DFT results

With LDA, we obtain for Cu2Ga2STe3 (C2) (+2% biaxial (001) strain at constant perpendicular cell length) (remark: doubtful: the gap is so narrow that the bands may be crossed or inverted) a calculated smallest direct gap of 0.122 eV.
Calculations on O6Pb3Si (R-3) with LDA yield a calculated smallest direct gap of 1.233 eV.
Calculations on CdHg2S5Zn2 (I-4m2) (at the lattice parameters of CdHg2Zn2Se5) with HSE06 yield a calculated smallest direct gap of 1.217 eV.
With HSE06, we obtain for Cd3PbS2Se2 (C2) a calculated smallest direct gap of 2.665 eV.
With PBEsol, we obtain for Al6P3As2Sb (Pmm2) a calculated smallest direct gap of 0.890 eV.
Calculations on Li2O4Rb2Th (C2/m) with HSE06 yield a calculated smallest direct gap of 4.314 eV.
With optB88-vdW, we obtain for Pb2SeTe (Pmm2) (+2.4% strain applied along the [010] axis) a calculated smallest direct gap of 0.388 eV. In experiments on unstrained PbSe0.5Te0.5 (alloy, Fm-3m), the band gap is 0.3 eV (300 K, optical gap).
Calculations on BeO (P4_2/mnm) ((001) biaxial strain, ε = +2.4%) with PBEsol yield a calculated smallest direct gap of 6.822 eV. Experimentally, unstrained BeO (wurtzite, P63mc) has a band gap of 10.59 eV.
With r2SCAN+D4, we obtain for BrSbTe (P3m1) (at the lattice parameters of TeAsBr) a calculated smallest direct gap of 1.059 eV.
Calculations on Bi2CaO4 (R-3m) (at the lattice parameters of SrBi2O4) with vdW-DF3-opt2 yield a calculated smallest direct gap of 2.628 eV.
Calculations on Cs3S2Se2Ta (Fmm2) with DD-r2SCANH yield a calculated smallest direct gap of 4.581 eV.
Calculations on monoclinic Cu2S3Si (Cc) (+2.4% strain applied along the [001] axis) with PBE0 yield a calculated smallest direct gap of 3.024 eV, an energy relative to the unstrained cell of 3.294 meV/atom and a uniaxial stress, positive in tension of 2.491 GPa. Experiment gives unstrained Cu2S3Si (Cc) a band gap of 2.56 eV (powder).
With DSH, we obtain for CsScGeBr6 (P312) a calculated smallest direct gap of 5.475 eV.
Calculations on ZnSiN2 (P3m1) (+1.5% uniaxial strain along [11-20], other dimensions held) with LAK yield a calculated smallest direct gap of 1.345 eV.
Calculations on 1T-HfS2 (P-3m1) (applied [1-100]–[11-20] shear of +3%) with HSE06+D3(BJ) yield a calculated smallest direct gap of 2.712 eV.
Calculations on MoS8Sn2W (P3m1) with r2SCANh+SOC yield a calculated smallest direct gap of 1.076 eV.
Calculations on Cs2AgYCl6 (Fm-3m) with HSE06 yield a calculated smallest direct gap of 5.809 eV.
With LC-ωPBE, we obtain for BeCd3S3Te (R3m) a calculated smallest direct gap of 6.833 eV, a shear modulus (Hill average) of 25.72 GPa, a Young's modulus (Hill average) of 68.64 GPa, an elastic constant C11 of 105.0 GPa, an elastic constant C12 of 48.05 GPa and an elastic constant C13 of 48.83 GPa.
With SCAN+rVV10, we obtain for Ba4O5Pb (I4) ((001) biaxial strain, ε = +1%) a calculated smallest direct gap of 3.031 eV.
With DD-r2SCANH, we obtain for CdMg2O4Zn (Cm) a calculated smallest direct gap of 4.162 eV.
Calculations on K2GaAlO4 (P2/m) with HSE06 yield a calculated smallest direct gap of 5.757 eV.
Calculations on Cd6SeTe5 (P-4m2) (at the lattice parameters of Hg6SeTe5) with WC yield a calculated smallest direct gap of 0.567 eV.
Calculations on Si3Sn (P3m1) (at 4 GPa) with r2SCANh yield a calculated smallest direct gap of 0.926 eV.
Calculations on AlAsO4 (I-4) (+3% biaxial (001) strain at constant perpendicular cell length) with DD-r2SCANH yield a calculated smallest direct gap of 9.361 eV.
With MGGAC, we obtain for ferroelectric LiNbO3 (R3c) a calculated smallest direct gap of 4.223 eV. When it is measured, the smallest direct gap is 3.9 eV (single crystal, 298 K, direct transition).
With LDA, we obtain for Hf2GeS4Se2 (Cm) (remark: doubtful: the gap is so narrow that the bands may be crossed or inverted) a calculated smallest direct gap of 0.303 eV.
Calculations on CdIn2O6Si (R3) (at the lattice parameters of ZnIn2SiO6) with HSE06 yield a calculated smallest direct gap of 3.789 eV.
Calculations on Au2HPS4 (P1) (+3% biaxial (001) strain at constant perpendicular cell length) with SOGGA11-X yield a calculated smallest direct gap of 5.146 eV.
Calculations on PtZnSi4N4 (P42/mcm) with HSE06 yield a calculated smallest direct gap of 2.540 eV.
With rVV10, we obtain for Se4O9 (R-3) (-2% biaxial strain in the (0001) plane) a calculated smallest direct gap of 1.465 eV.
With SCAN0, we obtain for GaP (P4_2/mnm) a calculated smallest direct gap of 2.929 eV. As measured, GaP (F-43m) has a smallest direct gap of 2.77 eV (E0 transition).
With HSE06, we obtain for half-Heusler AsCoTi (F-43m) a calculated smallest direct gap of 2.692 eV.